DFT results

formula  space group  case  method  remark  result  experiment
chalcopyrite BCuS2  -  Ga-for-B substitution (Ga_{B}), substituted fraction x = 1/10  PET-OMAD-S (machine-learned potential)  -  ΔE_sub -0.29 eV  -
tetragonal Ge2MnO7Sr2  #113  -  r²SCAN  -  maximum spin magnetic moment on a single atom 4.189 μB  ordered moment 3.99 μB (for Mn, 2.5 K, neutron powder diffraction)
A15 Nb3Si  #223  Li-for-Nb substitution (Li_{Nb}), substituted fraction x = 1/24  r2SCAN+SOC  -  average DOS within approximately ±0.4 eV of the Fermi level 0.867 states/eV per atom  -
cubic Cr4GaW  #216  Sb-for-Cr substitution (Sb_{Cr}), substituted fraction x = 1/16  r²SCAN  -  average DOS within approximately ±0.4 eV of the Fermi level 0.612 states/eV per atom  -
orthorhombic B3Hf2  #63  -  GGA-PBEsol  -  frequency of the lowest Γ-point optical mode (negative values denote imaginary frequencies) 125.9 cm-1  -
rhombohedral ordered Ga0.5Al0.5As0.5Sb0.5  #160  -  OFR2  doubtful: it includes the strain energy of another functional's geometry  formation energy from the elements -0.29 eV per atom  -
orthorhombic AgNbRb2Se4  #70  -  GGA-PBEsol  -  calculated E_g 1.73 eV  -
monoclinic Bi2NaNbO6  #14  -  HSE  -  calculated minimum direct energy gap 3.586 eV  -